crystal	space group	system	theory	remark	calculated minimum direct band gap [eV]	experiment
Sn2NBr	Pmn2_1	nanosheet, 2-layer slab	PBE0@PBE	-	1.500	-
InAl2P3	I-4m2	(100) surface plane, d_slab = 7.9 Å	HSE06@PBE	-	2.493	-
CdZnTe2	P3m1	-	HSE06@PBE	-	1.461	-
InSb	-	(110)-oriented film, thickness of about 11 Å, with substitution of the outermost Sb by P	DFT-PBE	-	0.387	-
SnO2	P3_221	(0001) surface plane, d_slab = 10.4 Å	HSE06@PBE	-	3.454	bulk SnO2 (rutile, P42/mnm): band gap 3.8 eV (powder, UV-vis-NIR diffuse reflectance)
α-PbF2	-	(001) surface plane, d_slab = 11.5 Å	HSE06@PBE	-	5.864	bulk PbF2 (CaF2 type, Fm-3m): band gap 5.0 eV (approximate)
monoclinic Ga2O3	-	(100) surface plane, d_slab = 6.0 Å	PBE+D3	-	2.240	bulk Ga2O3 (β, C2/m): smallest direct gap 4.9 eV (ARPES)
alpha-LiGaO2	-	(11-20) surface plane, d_slab = 7.2 Å	DFT (LDA)	-	2.610	bulk LiGaO2 (orthorhombic, Pna21): band gap 5.6 eV
MgZnCl4	C2/m	-	DFT (LDA)	-	4.641	-
Na3AlP2	Ibam	-	DFT-PBE	-	1.679	-
HfPtSi	F-43m	(110) surface plane, d_slab = 10.8 Å	HSE06@PBE	doubtful: the step to a band edge, which was taken from another method's bands, may not hold here	0.547	-
SrCaTi2O6	I-42m	(100) surface, 5.4 Å film	DFT-PBEsol	-	3.250	-
MgO	-	(001) surface plane, d_slab = 6.2 Å	HSE06@PBE	-	5.111	bulk MgO (magnesia, Fm-3m): band gap 7.8 eV
CdCl2	R-3m	nanosheet, 5-layer slab	PBE+D3(BJ)	-	3.601	bulk CdCl2 (R-3m): band gap 6.4 eV (single crystal, near-normal-incidence reflectance)
Cs2SeBr6	Fm-3m	(111) surface, 18.5 Å film	HSE06@PBE	-	2.820	-
HfO2	P42/nmc	(100) surface, 8.9 Å film	PBE0@PBE	-	5.685	bulk HfO2 (phase not stated): smallest direct gap 5.9 eV